Formula; Symmetry; System; Functional; Remark; Result; expt.
aluminium antimonide (AlSb); F-43m, No. 216; aluminum-site gallium, 1/16 substitution; GGA-PBEsol; -; "calculated widest gap near the Fermi level 0.982 eV; calculated gap between filled and empty levels 0.982 eV"; undoped AlSb (zincblende, F-43m): band gap 1.65 eV
aluminum orthophosphate (AlPO4); I-4, No. 82; neutral phosphorus vacancy, (001)-oriented, in-plane biaxial strain of -1%, supercell size 48 atoms; LDA; -; "calculated widest gap near the Fermi level 3.161 eV; calculated gap between filled and empty levels 1.147 eV"; undoped AlPO4 (phase not stated): optical gap 8.1 eV
ScAlN2; C2/m; under +1% of biaxial strain in the (11-20) plane ({110} on the underlying cubic axes); RPBE; -; "calculated widest gap near the Fermi level 0.833 eV; calculated gap between filled and empty levels 0.833 eV"; -
CdZnS2; R3m; -; PBE+D3(BJ); -; "calculated widest gap near the Fermi level 1.577 eV; calculated gap between filled and empty levels 1.577 eV"; -
zinc-blende scandium(III) nitride; -; neutral nitrogen vacancy, calculated in a cell of 32 atoms; GGA-PBEsol; -; "calculated widest gap near the Fermi level 0.976 eV; calculated gap between filled and empty levels 0.000 eV"; undoped ScN (Fm-3m): band gap 0.9 eV
stishovite (silicon(IV) oxide); -; silicon-site germanium, 1/8 substitution; GGA-PBEsol; -; "calculated widest gap near the Fermi level 4.414 eV; calculated gap between filled and empty levels 4.414 eV"; undoped SiO2 (P42/mnm): optical gap 8.75 eV (single crystal, 290 K, optical absorption threshold)
RbScO2; P6_3/mmc, No. 194; at a (0001) biaxial strain of -4.5%; r²SCAN; -; "calculated widest gap near the Fermi level 3.932 eV; calculated gap between filled and empty levels 3.932 eV"; -
corundum (aluminium oxide); -; oxygen-site hydrogen, 1/24 substitution; r²SCAN; -; "calculated widest gap near the Fermi level 5.504 eV; calculated gap between filled and empty levels 1.319 eV"; undoped Al2O3 (R-3c): band gap 9.0 eV
silver(I) nitrite (AgNO2); Imm2, No. 44; neutral oxygen vacancy, calculated in a cell of 32 atoms; rev-vdW-DF2; -; "calculated widest gap near the Fermi level 0.547 eV; calculated gap between filled and empty levels 0.103 eV"; -
manganese(II) chromite (MnCr2O4); F-43m, No. 216; neutral chromium vacancy, calculated in a cell of 28 atoms; GGA-PBEsol; -; "calculated widest gap near the Fermi level 0.264 eV; calculated gap between filled and empty levels 0.000 eV"; undoped MnCr2O4 (Fd-3m): band gap 2.5 eV (single crystal, 10 K, optical conductivity onset from reflectivity)
beta-YDS; -; silicon-site aluminum, 1/6 substitution; GGA-PBEsol; -; "calculated widest gap near the Fermi level 4.726 eV; calculated gap between filled and empty levels 0.042 eV"; -
GeSi3; R3m, No. 160; -; r²SCAN; -; "calculated widest gap near the Fermi level 0.817 eV; calculated gap between filled and empty levels 0.817 eV"; -
Y2ScInN4; Pmmm, No. 47; -; LDA; -; "calculated widest gap near the Fermi level 0.547 eV; calculated gap between filled and empty levels 0.547 eV"; -
NASICON-type PbTi4P6O24; -; neutral titanium vacancy (site 2 of 2), calculated in a cell of 35 atoms; HSEsol; -; "calculated widest gap near the Fermi level 2.481 eV; calculated gap between filled and empty levels 0.000 eV; net spin moment of the cell 4 μB; largest spin moment on one atom 0.628 μB"; -
3R-silver indium oxide; -; oxygen-site chlorine, 1/14 substitution; PBE+D3(BJ); -; "calculated widest gap near the Fermi level 0.211 eV; calculated gap between filled and empty levels 0.000 eV"; undoped AgInO2 (α, delafossite, R-3m): band gap 1.92 eV
CuPt-type InGaP2; -; neutral indium vacancy, calculated in a cell of 28 atoms; GGA-PBEsol; doubtful: the moment doesn't fit the electron count, so bands are partly filled on this k-mesh; "calculated widest gap near the Fermi level 0.510 eV; calculated gap between filled and empty levels 0.000 eV"; undoped Ga0.5In0.5P (CuPt-ordered, R3m): band gap 1.85 eV (298 K, ordered alloy, smallest gap observed)